Q: What does GGA-PBEsol give for Nb₃Au₂ (#139)?
A: The ΔH_f is -0.19 eV/atom.

Q: What does rSCAN give for a neutral P vacancy in Nb2CP (P63/mmc) (32-atom cell, from the pure elements) (remark: doubtful: it includes the strain energy of another functional's geometry)?
A: The ΔE_f is 2.61 eV.

Task: estimate the HISS+SOC result for Sn₂GeTe₂Se₂ (#12).
Answer: computed E_gap 0.00 eV

Task: estimate the HSE result for neutral antisite Zr on the Ta sublattice in ScZrTaO₆ (#102) (relative to the pure elements, supercell of 36 atoms) (remark: doubtful: it includes the strain energy of another functional's geometry).
Answer: ΔE_f 1.88 eV

Q: What does r²SCAN give for ZrHf₂Se₅S (#8) (remark: doubtful)?
A: The CBM effective mass is 0.53 m₀.

Task: estimate the GGA-PBEsol result for Hf at the Ta position in VTaO₄ (#109) (sublattice concentration 1/6).
Answer: electronic DOS in a window of about ±0.4 eV centered on the Fermi energy 0.348 states/eV per atom, DOS spin polarization near E_F 96.11 %, net spin magnetisation per cell 11 μ_B and maximum local spin moment 1.501 μ_B

Q: What does r²SCAN give for the neutral vanadium self-interstitial in VRuCoSi₃ (#160) (relative to the pure elements, supercell of 24 atoms) (remark: doubtful: a reported test of magnetic order or of stability may not show what is said of it)?
A: The ΔE_f is -1.69 eV.

Q: What does GGA-PBEsol give for CoNi₂ (#71)?
A: The mean atomic volume is 10.4 Å³ per atom.

Task: estimate the r²SCAN result for Cr substituting for Al in chalcopyrite CuAlS2 (I-42d) (1 in 10).
Answer: net spin magnetisation per cell 3 μ_B and maximum local spin moment 3.002 μ_B

Q: What does GGA-PBEsol give for a 2D form of RaGa₂Br₆?
A: The lattice constant a is 7.628 angstrom and the separation of the outermost nuclei along the surface normal is 4.314 angstrom.

Q: What does PET-MAD-S 1.6 (machine-learned potential) give for MgTi₂Sn (#123)?
A: The Hill-averaged shear modulus G_H is 54.03 GPa, the aggregate Young's modulus Y (VRH) is 135.1 GPa, the C11 is 136.1 GPa, the C12 is 68.85 GPa, the C13 is 63.54 GPa and the C33 is 147.8 GPa.

Task: estimate the r²SCAN result for Cu substituting for Ni in Ca4Ni (R-3m) (1 in 7).
Answer: lattice constant a 7.913 angstrom, c 9.687 angstrom, mean dopant–neighbour distance over the 6 closest atoms 2.873 angstrom and ΔV_atom/V_atom 0.985 %

Q: What does r²SCAN give for a 2D form of MoReS₃Te (#6) (1 ML) (remark: doubtful: it includes the strain energy of another functional's geometry)?
A: The ΔH_f is -0.48 eV/atom.

Q: What does LDA give for a neutral vacancy on the Mg sublattice in Mg₂CdHgTe₄ (#38) (supercell size: 32 atoms) (remark: doubtful: the moment doesn't fit the electron count, so bands are partly filled on this k-mesh)?
A: The net spin magnetisation per cell is 0.646 μ_B and the maximum local spin moment is 0.081 μ_B.

When undoped BaHgSe2 (Pmc21) is measured, the band gap is 1.56 eV (optical diffuse reflectance spectroscopy).
Task: estimate the GW (G₀W₀@PBE) result for Cd at the Hg position (3-fold site) in BaHgSe₂ (#26) (dopant: Cd, 25%).
Answer: computed widest band gap in the vicinity of the Fermi level 1.798 eV and computed occupied-unoccupied gap 1.798 eV

Task: estimate the r²SCAN result for neutral antisite Al on the Y sublattice in Y₂Cu₃Zn₄Al (#115) (relative to the pure elements, supercell of 40 atoms).
Answer: ΔE_f 2.52 eV

Task: estimate the r²SCAN+D3(BJ)-ATM result for YWC₂(110) surface (#62) (7.2 Å thick film).
Answer: γ_surf 2.67 J/m²

Q: What does HSE03 give for a (110) film of CdO (about 11 Å thick, with Mg for the outermost Cd)?
A: The computed E_gap is 1.72 eV.

Task: estimate the HSE result for Cl at the Se position (site 5 of 6) in ordered Mg₀.₅Cd₀.₅Se (#8) (sublattice concentration 1/18).
Answer: computed widest band gap in the vicinity of the Fermi level 2.268 eV and computed occupied-unoccupied gap 0.000 eV

Task: estimate the HSEsol result for cesium vanadium trioxide(010) surface (#57) (18.2 Å thick film).
Answer: EA 2.62 eV

Q: What does r²SCAN+SOC give for WIr₂In(110) surface (#123) (12.1 Å thick film)?
A: The electron work function is 4.66 eV.

Task: estimate the r²SCAN result for neutral antisite Al on the B sublattice (site 2 of 2) in AlB₄N₅ (#44) (supercell size: 50 atoms) (remark: doubtful: the cell isn't fully relaxed).
Answer: computed widest band gap in the vicinity of the Fermi level 3.893 eV and computed occupied-unoccupied gap 3.893 eV

Q: What does r²SCAN+SOC give for Nb₅WC₂N₄ (#44)?
A: The electronic DOS in a window of about ±0.4 eV centered on the Fermi energy is 0.312 states/eV per atom.

Task: estimate the r²SCAN result for a neutral vacancy on the Co sublattice in IrCo (#141) (supercell size: 36 atoms) (remark: doubtful).
Answer: net spin magnetisation per cell 31.64 μ_B

Q: What does r²SCAN give for PtCuAl₄ (#12)?
A: The separation of the closest pair of atoms is 2.500 angstrom.

Q: What does rVV10 give for a 2D form of WSSe (#62) (1 ML)?
A: The EA is 3.83 eV.

Task: estimate the GGA-PBEsol result for neutral Xe in an interstitial position in orthorhombic barium lead oxide (supercell size: 30 atoms).
Answer: computed occupied-unoccupied gap 0.000 eV

Q: What does r²SCAN give for a neutral vacancy on the Ti sublattice (site 2 of 4) in WTi₈CrC₁₀ (#12) (relative to the pure elements, supercell of 40 atoms)?
A: The ΔE_f is 9.12 eV.

Task: estimate the LDA result for ordered AlTe₀.₅S₀.₅ (#123).
Answer: mean atomic volume 20.5 Å³ per atom

Q: What does r²SCAN give for As at the P position (6-fold site) in Mo₂P₃ (#187) (sublattice concentration 1/21)?
A: The lattice constant a is 3.321 angstrom, the c is 8.215 angstrom, the mean dopant–neighbour distance over the 6 closest atoms is 2.521 angstrom and the ΔV_atom/V_atom is 0.711 %.

Q: What does r²SCAN+SOC give for CaLa₂Zn(001) surface (#71) (12.3 Å thick film)?
A: The electronic DOS in a window of about ±0.2 eV centered on the Fermi energy is 1.284 states/eV per atom.

Q: What does HSE give for YScIn₂N₄(110) surface (#99) (11.7 Å thick film)?
A: The ionization potential (IP) is 4.27 eV.